{"compound": "Y3AlN4", "space_group": "R3m, rhombohedral", "system": "in the In3AlN4 lattice", "method": "DFT-PBEsol", "remark": "without LO-TO splitting", "highest phonon wavenumber at q = 0 (without LO–TO splitting) [cm-1]": 837}
{"compound": "Cs3AgMoWO8", "space_group": "P3m1, trigonal", "system": "in the Cs3NaMoWO8 lattice", "method": "hybrid DFT (HSE06)", "remark": "without LO-TO splitting", "highest phonon wavenumber at q = 0 (without LO–TO splitting) [cm-1]": 961}
{"compound": "YPb2", "space_group": "Cmcm, orthorhombic", "system": "-0.75% biaxial strain parallel to (100)", "method": "DFT (r2SCAN)", "remark": "without LO-TO splitting", "highest phonon wavenumber at q = 0 (without LO–TO splitting) [cm-1]": 152}
{"compound": "MgZnIn4O8", "space_group": "F-43m, cubic", "system": "-0.75% [111] uniaxial strain", "method": "DFT (r2SCAN)", "remark": "without LO-TO splitting", "highest phonon wavenumber at q = 0 (without LO–TO splitting) [cm-1]": 599}
{"compound": "B20 cobalt monosilicide", "system": "+3% [111] uniaxial strain", "expt.": "unstrained CoSi (P213): highest zone-centre phonon = 420 cm⁻¹ (single crystal, infrared reflectivity)", "method": "vdW-DF2", "remark": "without LO-TO splitting", "highest phonon wavenumber at q = 0 (without LO–TO splitting) [cm-1]": 388}
{"compound": "SnS2 (tin(IV) sulfide)", "space_group": "Fd-3m, cubic", "expt.": "SnS2 (P-3m1): highest zone-centre phonon = 339 cm⁻¹ (single crystal, room-temperature far-infrared reflectivity)", "method": "DFT-PBEsol", "remark": "without LO-TO splitting", "highest phonon wavenumber at q = 0 (without LO–TO splitting) [cm-1]": 315}
{"compound": "RhSi2", "space_group": "Fm-3m, cubic", "method": "PET-OMAD-S (machine-learned potential)", "remark": "without LO-TO splitting", "highest phonon wavenumber at q = 0 (without LO–TO splitting) [cm-1]": 296}
{"compound": "ordered Mg0.5Zn0.5O", "space_group": "Pmmn, orthorhombic", "system": "under an applied pressure of 8 GPa", "method": "DFT-PBEsol", "remark": "without LO-TO splitting", "highest phonon wavenumber at q = 0 (without LO–TO splitting) [cm-1]": 554}
{"compound": "Sb4GaNAs4", "space_group": "I-4, tetragonal", "method": "hybrid DFT (HSE06)", "remark": "without LO-TO splitting", "highest phonon wavenumber at q = 0 (without LO–TO splitting) [cm-1]": 404}
{"compound": "MgCoNi2C", "space_group": "P4/mmm, tetragonal", "method": "PET-OMat-S (machine-learned potential)", "remark": "without LO-TO splitting", "highest phonon wavenumber at q = 0 (without LO–TO splitting) [cm-1]": 619}
{"compound": "Cd4HgS5", "space_group": "R3m", "method": "DFT-PBEsol", "remark": "without LO-TO splitting", "highest phonon wavenumber at q = 0 (without LO–TO splitting) [cm-1]": 293}
{"compound": "YAl2 (yttrium dialuminide)", "space_group": "P6/mmm, hexagonal", "system": "+1% biaxial strain parallel to (0001)", "method": "hybrid DFT (HSE06)", "remark": "without LO-TO splitting", "highest phonon wavenumber at q = 0 (without LO–TO splitting) [cm-1]": 350}
{"compound": "CoMoCu", "space_group": "P4/nmm", "method": "DFT-PBEsol", "remark": "without LO-TO splitting", "highest phonon wavenumber at q = 0 (without LO–TO splitting) [cm-1]": 266}
{"compound": "MgZr2Au3", "space_group": "P4/mmm", "method": "DFT (r2SCAN)", "remark": "without LO-TO splitting", "highest phonon wavenumber at q = 0 (without LO–TO splitting) [cm-1]": 234}
{"compound": "fct CoPt", "system": "-1.2% [110] uniaxial strain", "method": "DFT-PBEsol", "remark": "without LO-TO splitting", "highest phonon wavenumber at q = 0 (without LO–TO splitting) [cm-1]": 226}
{"compound": "Ca3Li2Zn2P4", "space_group": "P-3m1", "method": "DFT (r2SCAN)", "remark": "without LO-TO splitting", "highest phonon wavenumber at q = 0 (without LO–TO splitting) [cm-1]": 511}
{"compound": "Ca2MgNBi", "space_group": "P4/mmm", "system": "on the lattice of Ca2MgNSb", "method": "PET-OMat-S (machine-learned potential)", "remark": "without LO-TO splitting", "highest phonon wavenumber at q = 0 (without LO–TO splitting) [cm-1]": 442}
{"compound": "AgNi2VS4", "space_group": "P-42m, tetragonal", "system": "[110] axis strained by +2.4%, remaining dimensions unchanged", "method": "DFT (r2SCAN)", "remark": "without LO-TO splitting", "highest phonon wavenumber at q = 0 (without LO–TO splitting) [cm-1]": 441}
{"compound": "InScGe2O7", "space_group": "C2, monoclinic", "system": "in the YScGe2O7 lattice", "method": "DFT-PBEsol", "remark": "without LO-TO splitting", "highest phonon wavenumber at q = 0 (without LO–TO splitting) [cm-1]": 941}
{"compound": "Cr3WSb8", "space_group": "P422, tetragonal", "system": "-2.4% biaxial strain parallel to (110)", "method": "DFT (r2SCAN)", "remark": "without LO-TO splitting", "highest phonon wavenumber at q = 0 (without LO–TO splitting) [cm-1]": 225}
{"compound": "CaSb2S3O", "space_group": "Cm, monoclinic", "method": "DFT (r2SCAN)", "remark": "without LO-TO splitting", "highest phonon wavenumber at q = 0 (without LO–TO splitting) [cm-1]": 573}
{"compound": "Ir2Cu2Pt", "space_group": "C2/m, monoclinic", "method": "PET-OMat-S (machine-learned potential)", "remark": "without LO-TO splitting", "highest phonon wavenumber at q = 0 (without LO–TO splitting) [cm-1]": 233}
{"compound": "SnPtS2Te2", "space_group": "P2/m, monoclinic", "method": "HSE06+D3(BJ)", "remark": "without LO-TO splitting", "highest phonon wavenumber at q = 0 (without LO–TO splitting) [cm-1]": 327}
{"compound": "ordered CdSe0.75Te0.25", "space_group": "Cm, monoclinic", "method": "MACE-MPA-0 (machine-learned potential)", "remark": "without LO-TO splitting", "highest phonon wavenumber at q = 0 (without LO–TO splitting) [cm-1]": 159}
{"compound": "RuRhZnSn", "space_group": "F-43m, cubic", "method": "HSEsol", "remark": "doubtful: differences from other cells or methods may come from unequal k-meshes, smearings or other settings; without LO-TO splitting", "highest phonon wavenumber at q = 0 (without LO–TO splitting) [cm-1]": 219}
{"compound": "baddeleyite-type TiO2", "space_group": "P21/c", "system": "+1.5% biaxial strain in the (001) plane", "expt.": "unstrained TiO2 (P42/mnm): highest zone-centre phonon = 828 cm⁻¹ (300 K, polarised Raman)", "method": "PET-MAD-S 1.6 (machine-learned potential)", "remark": "doubtful; without LO-TO splitting", "highest phonon wavenumber at q = 0 (without LO–TO splitting) [cm-1]": 788}
{"compound": "Cu2ZnSiS2Te2", "space_group": "C2, monoclinic", "system": "+1.5% (001) biaxial strain, out-of-plane dimension fixed", "method": "DFT-PBEsol", "remark": "without LO-TO splitting", "highest phonon wavenumber at q = 0 (without LO–TO splitting) [cm-1]": 431}
{"compound": "LaNaOSe", "space_group": "P4/nmm, tetragonal", "method": "DFT (r2SCAN)", "remark": "without LO-TO splitting", "highest phonon wavenumber at q = 0 (without LO–TO splitting) [cm-1]": 457}
{"compound": "Pt5Au", "space_group": "P4/mmm, tetragonal", "system": "+2.4% biaxial strain parallel to (001)", "method": "SevenNet-0 (machine-learned potential)", "remark": "without LO-TO splitting", "highest phonon wavenumber at q = 0 (without LO–TO splitting) [cm-1]": 133}
{"compound": "Ga2Al2N3P", "space_group": "P3m1, trigonal", "system": "in the In2Al2N3P lattice", "method": "hybrid DFT (HSE06)", "remark": "without LO-TO splitting", "highest phonon wavenumber at q = 0 (without LO–TO splitting) [cm-1]": 636}
{"compound": "SnBr2", "space_group": "C2/m", "system": "+1.5% uniaxial strain along [100], other dimensions held", "method": "rVV10", "remark": "without LO-TO splitting", "highest phonon wavenumber at q = 0 (without LO–TO splitting) [cm-1]": 152}
{"compound": "CaMgSe2", "space_group": "R3m, rhombohedral", "method": "DFT (r2SCAN)", "remark": "without LO-TO splitting", "highest phonon wavenumber at q = 0 (without LO–TO splitting) [cm-1]": 310}